{"compound": "InSn2As", "space_group": "I-42d", "method": "r2SCAN+rVV10", "bulk modulus [GPa]": 47}
{"compound": "Sc4Bi3", "space_group": "I-43d", "method": "r2SCAN", "bulk modulus [GPa]": 67}
{"compound": "Bi4B6O15", "space_group": "C2/c", "method": "r2SCAN+rVV10", "bulk modulus [GPa]": 144}
{"compound": "Mn4Fe3Al", "space_group": "Cm", "method": "r2SCAN", "bulk modulus [GPa]": 113}
{"compound": "Ba2La2Se5", "space_group": "Cmcm", "method": "r2SCAN", "bulk modulus [GPa]": 44}
{"compound": "Zr2RhAu3", "space_group": "P4/mmm", "method": "r2SCAN", "bulk modulus [GPa]": 158}
{"compound": "BaHfN2", "space_group": "P4/nmm", "method": "PBEsol", "bulk modulus [GPa]": 114}
{"compound": "kesterite Cu2CdSnSe4", "space_group": "I-4", "method": "r2SCAN+rVV10", "bulk modulus [GPa]": 63}
{"compound": "Zn2GeO4", "space_group": "P4122", "method": "r2SCAN", "bulk modulus [GPa]": 187, "expt.": "Zn2GeO4 (R-3): bulk modulus 117.8 GPa (powder, 295 K, synchrotron X-ray diffraction in a diamond anvil cell)"}
{"compound": "MgTa2O6", "space_group": "P321", "method": "r2SCAN", "bulk modulus [GPa]": 208, "expt.": "MgTa2O6 (P42/mnm): bulk modulus 205.8 GPa (powder, high-pressure synchrotron X-ray diffraction)"}
{"compound": "Hf2PSe2", "space_group": "R-3m", "method": "r2SCAN+rVV10", "bulk modulus [GPa]": 51}
{"compound": "CoMo3Sb4O4F36", "space_group": "P1", "method": "r2SCAN+rVV10", "bulk modulus [GPa]": 17}
{"compound": "Bi7Zn16InV8O48", "space_group": "P1", "method": "r2SCAN", "bulk modulus [GPa]": 87}
{"compound": "Y2MgGa2", "space_group": "P4/mbm", "method": "r2SCAN", "bulk modulus [GPa]": 67}
{"compound": "HfW15C16", "space_group": "Fmm2", "method": "r2SCAN", "bulk modulus [GPa]": 385}
{"compound": "NdScGe", "space_group": "I4/mmm", "method": "r2SCAN", "bulk modulus [GPa]": 71}
{"compound": "Sc2Te", "space_group": "C2/m", "method": "r2SCAN+rVV10", "bulk modulus [GPa]": 69}
{"compound": "beta-MnO2", "space_group": "P42/mnm", "method": "r2SCAN+U", "bulk modulus [GPa]": 250, "expt.": "bulk modulus 260 GPa (pyrolusite, isothermal)"}
{"compound": "LiNiSbO4", "space_group": "P4_122", "method": "r2SCAN+U", "bulk modulus [GPa]": 114}
{"compound": "Bi2O2S", "space_group": "Pnnm", "method": "r2SCAN", "bulk modulus [GPa]": 57}
{"compound": "LaRuGa2", "space_group": "Cmcm", "method": "r2SCAN+rVV10", "bulk modulus [GPa]": 93}
{"compound": "CaPtIn5", "space_group": "P4/mmm", "method": "r2SCAN", "bulk modulus [GPa]": 62}
{"compound": "RhPd5", "space_group": "P-3m1", "method": "r2SCAN+rVV10", "bulk modulus [GPa]": 195}
{"compound": "HfSiS", "space_group": "P4/nmm", "method": "r2SCAN", "bulk modulus [GPa]": 140}